DFT results

chalcopyrite AgAlS2 / a model fitted to full electron-phonon transport (PBEsol, on bands fitted to HSE06's) / optimized power factor S²σ for electron doping (directional mean, model calibrated on full matrix elements) 5.0 μW/(cm K²)
CdMn2O4 (space group Fddd) / r²SCAN+U / net magnetic moment μ 0.00 Bohr magnetons per atom
chalcopyrite ZnSnAs2 (space group I-42d), (001) surface / r2SCAN / surface energy γ 0.74 J/m²
Zr3SiO8 (space group I-42m) / r2SCAN / density 5.53 g/cm^3 / energy above the lowest-energy combination of other phases 47 meV per atom / cohesive energy per atom 7.24 eV atom⁻¹
Ag2HgGeSeS3 (space group Cm) / HSE06 / calculated minimum vertical gap between the valence and conduction bands 1.04 eV
Ba2Cd6Sn3 (space group P-62m) / r2SCAN / r2SCAN electron-phonon resistivity at 300 K in the lowest-resistivity direction 67.39 μΩ cm
AlB2-type TaB2 (space group P6/mmm) / r2SCAN / atomic volume 9.1 A^3/atom; vs measured: volume 8.90 Å³/atom (diffraction)
GeAsSe (space group Pnna) / perturbation theory (r²SCAN) / ion-clamped dielectric constant passed to AMSET 8.7
Na3Cd4 (space group Immm) / r²SCAN+rVV10 / spectral bandwidth of optical hyperbolicity 0.00 eV / C* value in CIELAB colour space 1 / CIELAB lightness 91 / a* (redness/greenness) 1 / CIE 1976 colour parameter b* 0.0 / lowest plasma energy ħω_p over all polarisations 5.68 eV
SrBiFeTiO6 (space group R3) / HSE06 / calculated minimum vertical gap between the valence and conduction bands 3.67 eV
Mg2NbN3 (space group P21/c), temperature: 600, bands: hse06, carriers: holes, doping: 19 / AMSET without the carriers' screening of phonons (r²SCAN's bands fitted to HSE06's, with spin-orbit coupling) / thermoelectric power from AMSET for 10¹⁹ holes/cm³ at 600 K 326 μV K⁻¹ / AMSET power factor S²σ at optimal hole doping at 600 K 5.5 μW/(cm K²) / p-type PF_max (AMSET, best axis, 600 K) 7.8 μW/(cm K²) / best-to-worst-axis S²σ ratio at 600 K from AMSET, at the hole concentration that maximises the best-axis S²σ 1.8 / maximum p-type thermoelectric figure of merit at 600 K (assumed κ_L) 0.24
CsNaTe (space group P4/nmm) / HSE06+D3 / net magnetic moment μ 0.00 Bohr magnetons per atom
SrLaBi (space group I4/mmm) / r2SCAN / K_0 34 GPa
ScPt2 (space group Fd-3m) / r2SCAN / root mean square Fermi velocity 3.41 10⁵ m/s / Drude plasma frequency for E ∥ a 3.90 eV / plasma frequency ω_p along b 3.90 eV / plasma energy along the c direction 3.90 eV
(10-12) BaSn3O4 surface (space group P-62c) / r²SCAN+rVV10 / surface energy γ 0.81 J/m²
GeS2 (space group P42/nmc) / PBEsol, with HSE06's band energies / relative contribution of acoustic modes to the resistivity of holes, to the nearest 5% 5 % / hole momentum relaxation time 6 fs / μ_h along c (tetragonal, trigonal or hexagonal) 0.0 cm2/V·s / full-matrix-element hole mobility along the axis where it is largest 16 cm2/V·s / absolute value of the Seebeck coefficient S at p = 10¹⁸ cm⁻³ (p-type, same model) 650 μV K⁻¹ / HSE06 valence-band density-of-states mass 6.63 mₑ